{"formula": "stolzite (PbWO₄)", "xc": "PBE+D3", "remark": "D3 may have made this false", "V/N [Å³/atom]": 15.2, "measured": "volume 14.99 Å³/atom (290 K, diffraction)"}
{"formula": "In3 Tm1", "sg": "Pm3̄m", "xc": "vdW-DF-cx", "a-axis lattice constant [angstrom]": 4.544, "measured": "a = 4.549 Å (diffraction)"}
{"formula": "hP12-WB2", "sg": "P63/mmc", "xc": "HSE06+D3", "heat of formation [eV atom⁻¹]": -0.38}
{"formula": "CdCl2-type MnCl₂", "xc": "PBE+U", "heat of formation [eV atom⁻¹]": -1.66, "measured": "formation enthalpy -481.3 kJ/mol (scacchite, 298.15 K)"}
{"formula": "tetragonal KHF₂", "xc": "r2SCAN+D3", "remark": "without LO-TO splitting", "highest optical phonon frequency at Γ [cm-1]": 1378, "measured": "highest zone-centre phonon 1450 cm⁻¹ (infrared absorption between 90 and 293 K)"}
{"formula": "B8 Cd12 Ge17 O58", "sg": "P4̄", "xc": "revTPSS", "a-axis lattice constant [angstrom]": 15.029, "c-axis length [angstrom]": 4.747, "measured": "a = 14.928, c = 4.697 Å (293 K, diffraction)"}
{"formula": "H3PO4", "sg": "P21/c", "xc": "r2SCANh", "heat of formation [eV atom⁻¹]": -1.63, "measured": "formation enthalpy -1.657 eV/atom (298.15 K)"}
{"formula": "orthorhombic CaSnO₃", "xc": "BEEF-vdW", "calculated direct gap Eg^dir [eV]": 2.44}
{"formula": "B6 La1 Ni12", "sg": "Cmc2₁", "xc": "PBE0", "a-axis lattice constant [angstrom]": 9.518, "b [angstrom]": 7.348, "c-axis length [angstrom]": 10.967, "measured": "a = 9.598, b = 7.414, c = 11.075 Å (diffraction, on the paper's own axes)"}
{"formula": "B4 C1", "sg": "Cm", "case": "with r2SCAN cell and atomic positions", "xc": "HISS", "calculated direct gap Eg^dir [eV]": 4.48, "measured": "B4 C1 (R-3m): band gap 2.09 eV (optical measurements)"}
{"formula": "F6 Li2 Zr1", "sg": "P3̄1m", "xc": "optB86b-vdW", "V/N [Å³/atom]": 11.2, "measured": "volume 11.12 Å³/atom (diffraction)"}
{"formula": "As3 Ir1", "sg": "Im3̄", "xc": "PBE+D3", "C33 [GPa]": 271, "C44 [GPa]": 83.4, "C66 [GPa]": 83.4}